When pseudowollastonite-type SrSiO3 (under biaxial strain of +0.8% in the (100) plane) is calculated with rigid-ion Morse (force field), the energy relative to the unstrained cell is 0.656 meV/atom and the mean in-plane stress, positive in tension is 0.848 GPa.
We ran HSE06 hybrid DFT on rhombohedral Al3BP4 (R3m) and found that its calculated band gap is 1.85 eV.
We ran mBEEF on Cd2Pb2ZnSe5 (R3m) (remark: doubtful) and found that its hole mass (harmonic mean over directions) is 0.470 m_e.
When hexagonal SrO (P63/mmc) (initial structure: P63/mmc) is calculated with DFT-LDA, the bulk modulus is 83 GPa. As measured, SrO (Fm-3m) has a bulk modulus of 90.6 GPa (isothermal, powder XRD compression).
When cubic YRhPdIn (F-43m) is calculated with BEEF-vdW, the density of states within about 0.2 eV of the Fermi level is 0.709 states/eV per atom and the mean Fermi velocity is 4.715 10⁵ m/s.
When tetragonal Zr5TiSn2 (I4/mmm) is calculated with r2SCAN meta-GGA, the lattice constant a is 6.231 Å, the lattice constant c is 8.902 Å, the density is 7.123 g/cm³, the mean distance to the nearest neighbour is 3.116 Å and the mean distance from Zr to its 12 nearest neighbours is 3.126 Å.
When Z-phase TaCrN is calculated with HISS, the volume is 10.8 Å³ per atom.
We ran HSE06+D3 on trigonal Se (P3121) and found that its calculated smallest direct gap is 2.381 eV. Experiment gives Se (P3121) a smallest direct gap of 1.95 eV (at an unstated temperature).
When rhombohedral YLiSTe (R-3m) is calculated with HSE06 hybrid DFT (remark: without LO-TO splitting), the highest zone-center phonon is 322 cm⁻¹.
When La2Al2O2Se3S (Pmc21) is calculated with DFT (PBEsol), the bulk modulus is 81 GPa.
When BaAg2As4 (Fddd) is calculated with HSE06 hybrid DFT, the formation energy is -0.33 eV per atom.
When cubic TaMoNiAl (F-43m) is calculated with DFT-LDA, the volume is 14.2 Å³ per atom.
When Cu3Au-type Pt3Pb is calculated with WC, the lowest optical phonon at the zone centre (negative if imaginary) is 82.62 cm⁻¹.
When trigonal MgZn2N2 (P-3m1) (+2% equibiaxial strain in (0001), other strain components zero) is calculated with HSE06 hybrid DFT, the calculated band gap is 1.33 eV.
When monoclinic Al4SbN3 (P21) is calculated with r²SCAN+D3(BJ)-ATM, the volume is 14.2 Å³ per atom.
We ran r²SCAN50+SOC on BeCu2SnTe4 (I-4) and found that its volume is 26.9 Å³ per atom.